Calculated properties

monoclinic Zn2Cd2Se3Te (Pm, No. 6), shear strain of +2.25% between the [001] and [010] directions by r²SCAN (remark: without LO-TO splitting) → ω_max(Γ) 206 1/cm
Zr2TiAg (P4/mmm) by r²SCAN → bulk modulus B_0 106 GPa
NiPt (Pm-3m), on the lattice of NiAl by HISS → density of states within about 0.2 eV of the Fermi energy 0.462 states/eV per atom, spin polarisation in the vicinity of the Fermi level -75.05 %, maximum site-projected spin moment 1.038 μB; vs lab value: unstrained Ni0.5Pt0.5 (alloy, Fm-3m): ordered moment = 0.28 μB (for Ni, magnetic diffuse neutron scattering)
CrB-type nickel monoboride, under uniaxial strain of -3% in the [010] direction by HSE06 (remark: without LO-TO splitting) → ω_max(Γ) 813 1/cm